Calculated properties

PET-OMat-S (machine-learned potential) predicts that LaZn2In [Pmma] has a shear modulus (Hill average) of 21.73 GPa, a Young's modulus (Hill average) of 57.72 GPa, an energy relative to the Cmcm structure of 47.89 meV/atom, a Poisson's ratio (Hill average) of 0.328, a longitudinal speed of sound in a polycrystal of 3.479 km/s and a transverse speed of sound in a polycrystal of 1.760 km/s.
PBEsol gives FeTi$_{2}$S$_{4}$ [F$\bar{4}$3m] (+3% biaxial strain parallel to (111)) a volume of 17.7 Å³ per atom.
PET-OMat-S (machine-learned potential) predicts that VSnS$_{3}$Se [Ima2] has a volume of 23.2 Å³ per atom.
HSE06 gives Pb$_{3}$Cd$_{2}$Se$_{5}$ [R$\bar{3}$m] a formation energy of -0.60 eV per atom.
r2SCAN predicts that TaTi$_{2}$W$_{3}$Al$_{2}$ [C2] has a density of 11.46 g/cm³, a mean distance to the nearest neighbour of 2.569 Å, a lattice constant a of 7.053 Å, a lattice constant b of 7.120 Å, a lattice constant c of 5.092 Å and a β of the conventional cell of 90.77 °.
PBEsol gives Co$_{2}$Pd$_{2}$Fe [I4mm] a net magnetic moment of 1.35 μB per atom.
r2SCAN gives Ta$_{3}$Cu$_{5}$ [P4/mmm] a volume of 14.0 Å³ per atom.
Measurements on unstrained CaMoO4 (I41/a) find a band gap of 3.87 eV (powder, optical band gap). evGW0@r2SCAN gives scheelite-type calcium molybdenum oxide (shear strain of +2.25% between the [110] and [001] directions) a theoretical band gap of 6.10 eV.